Calculated properties

Q: What does DFT (PBEsol) give for HgLi2SiSe4 (I-4)?
A: The mean electron effective mass is 0.25 electron masses.

Task: estimate the r2SCAN meta-GGA result for ZnAlNO (Pca21).
Answer: formation energy -1.69 eV per atom

Q: What does r2SCAN meta-GGA give for AlYLuMg (F-43m)?
A: The bulk modulus is 60 GPa.

Q: What does HSE06 hybrid DFT give for Ga2Fe2YC (P4/mmm) (biaxial ε∥ = -1.5%, (001) plane)?
A: The density of states within about 0.2 eV of the Fermi level is 0.277 states/eV per atom, the energy relative to the unstrained cell is 8.348 meV/atom and the mean in-plane stress, positive in tension is -6.825 GPa.

Q: What does r2SCAN+D3(BJ) give for Al4GaP2N3 (C2)?
A: The mean electron effective mass is 0.34 electron masses.

Task: estimate the HSE06 hybrid DFT result for aluminium selenide (Cc).
Answer: computed smallest direct gap 2.925 eV
In the lab, it shows a band gap of 3.1 eV (α, monoclinic).

Q: What does HSE06+D3 give for CuAu-ordered copper aluminium diselenide (P-4m2) (uniaxial [110] strain of +1.6%)?
A: The lowest optical phonon at the zone centre (negative if imaginary) is 62.38 cm⁻¹.

Task: estimate the SevenNet-l3i5 (machine-learned potential) result for Mn2CoFe3 (P4/mmm) (at p = 5 GPa).
Answer: lowest optical phonon at the zone centre (negative if imaginary) 91.13 cm⁻¹

Task: estimate the r2SCAN meta-GGA result for Bi2O2Te (I4/mmm) (-1.6% biaxial strain in the (001) plane).
Answer: volume 20.0 Å³ per atom

Task: estimate the DFT (PBEsol) result for YCd2PO6 (R-3).
Answer: bulk modulus 187 GPa

Task: estimate the DFT (PBEsol) result for potassium palladium(II) chloride (P4/mmm) (remark: without LO-TO splitting).
Answer: highest zone-center phonon frequency 335 cm⁻¹
In experiments on it, the highest zone-centre phonon is 332 cm⁻¹ (powder, far-infrared spectrum).

Q: What does r2SCAN meta-GGA give for InCu4Au (P3m1)?
A: The formation energy is 0.18 eV per atom.

Q: What does MS-PBEl give for Cd2SeTe (P-4m2)?
A: The volume is 32.4 Å³ per atom.

Task: estimate the rev-vdW-DF2 result for ordered GaSe0.75S0.25 (P63mc) (+2.4% (0001) biaxial strain, out-of-plane dimension fixed).
Answer: computed band gap 0.54 eV

Q: What does BEEF-vdW give for Au2KP2 (I4/mmm)?
A: The formation energy is -0.12 eV per atom.

Q: What does PET-OMAD-S (machine-learned potential) give for AlYLa2O6 (R-3)?
A: The elastic constant C44 is 68.08 GPa, the Poisson's ratio (Hill average) is 0.325, the longitudinal speed of sound in a polycrystal is 5.866 km/s, the transverse speed of sound in a polycrystal is 2.984 km/s and the elastic Debye temperature is 422.0 K.

Task: estimate the AM05 result for BAl4As5 (I-4).
Answer: volume 20.8 Å³ per atom

Q: What does TPSS give for TiBaN2 (P4/nmm)?
A: The computed band gap is 0.62 eV.

Q: What does DFT-LDA give for ordered Sn0.4Si0.1Ge0.5 (Imm2) (biaxial ε∥ = -2%, (010) plane)?
A: The density of states within about 0.2 eV of the Fermi level is 0.063 states/eV per atom, the energy relative to the unstrained cell is 7.935 meV/atom and the mean in-plane stress, positive in tension is -2.471 GPa.

Task: estimate the r2SCAN meta-GGA result for Sr2N2F (C2/c).
Answer: lowest optical phonon at the zone centre (negative if imaginary) 101.2 cm⁻¹

Task: estimate the PET-OMAD-S (machine-learned potential) result for LaCa2Se3 (Immm).
Answer: lowest optical phonon at the zone centre (negative if imaginary) 74.48 cm⁻¹

Q: What does r2SCAN meta-GGA give for SnSi11 (P3m1) (remark: doubtful: two programs disagree under PBEsol)?
A: The mean lattice thermal conductivity at 300 K is 51.93 W/(m K), the lattice thermal conductivity across the c axis at 300 K is 69.63 W/(m K), the lattice thermal conductivity along the c axis at 300 K is 16.54 W/(m K) and the mean lattice thermal conductivity at 300 K with a single isotope of each element is 56.41 W/(m K).

Task: estimate the DFT (PBEsol) result for Ga2AlPAs2 (I-4m2).
Answer: bulk modulus 75 GPa

Q: What does DFT (PBEsol) give for BaNi3Ag2 (P6/mmm)?
A: The formation energy is 0.11 eV per atom.

Task: estimate the r2SCAN meta-GGA result for δ-TaNO.
Answer: volume 13.1 Å³ per atom
When TaNO (P21/c) is measured, the volume is 10.66 Å³/atom (diffraction).

Q: What does r2SCAN meta-GGA give for Cs5CuO2Te (P4/mmm) (at 0.5 GPa)?
A: The change in volume is -2.379 %.

Q: What does DFT (PBEsol) give for Ga4C3 (R-3m)?
A: The lowest optical phonon at the zone centre (negative if imaginary) is 95.12 cm⁻¹.

Q: What does DFT (PBEsol) give for Sn5HfSe12 (C2)?
A: The mean electron effective mass is 0.56 electron masses.

Task: estimate the MACE-MPA-0 (machine-learned potential) result for Pt2Ir3Gd (P6/mmm).
Answer: lowest optical phonon at the zone centre (negative if imaginary) 31.04 cm⁻¹

Task: estimate the DFT (PBEsol) result for InPt2Y2 (Immm).
Answer: volume 21.4 Å³ per atom

Task: estimate the DFT (PBEsol) result for GaAl6N3As4 (R3m).
Answer: density of states within about 0.4 eV of the Fermi level 0.113 states/eV per atom

Q: What does r2SCAN meta-GGA give for ScMnCo4 (F-43m)?
A: The lowest optical phonon at the zone centre (negative if imaginary) is 161.7 cm⁻¹.